First-principles data

formula, space group, experimental value, theory, formation energy [eV/atom]
alpha-CoI2, P-3m1, formation enthalpy = -88.7 kJ/mol (298 K), vdW-DF3-opt2, -0.02
Hg7InS6Cl5, "P-1, No. 2", -, rVV10, -0.50
NiAs-type MnAs, -, "formation enthalpy = -59.9 kJ/mol, or -0.3104 eV/atom (powder)", PBE+D3, -0.26
EuPO4, "P2_1/c, No. 14", "formation enthalpy = -1870 kJ/mol, or -3.231 eV/atom (powder, 298 K, oxide melt solution calorimetry)", BLYP, -2.73
ottemannite Sn2S3, Pnma, formation enthalpy = -63 kcal/mol (298 K), SCAN, -0.46
α-LaC2, -, formation enthalpy = -17 kcal/mol (298 K), GGA-PBE, -0.16
half-Heusler LuPtBi, "F-43m, No. 216", -, AM05, -0.95
CsYTe3O8, "R-3, No. 148", -, GGA-PBE, -1.68
cubic Ag3PO4, -, "formation enthalpy = -988.31 kJ/mol, or -1.2804 eV/atom", vdW-DF2, -1.23
α-Ta2C, -, formation enthalpy = -51 kcal/mol (298 K), "PET-MAD (a learned potential that was trained on r2SCAN), at its own relaxed structure and not DFT's", -0.69
K3GdF6, "P2_1/c, No. 14", -, optB86b-vdW, -3.43
zircon-type ErPO4, -, "formation enthalpy = -1985 kJ/mol (powder, 298 K, oxide-melt drop solution calorimetry)", r2SCAN+D3, -3.37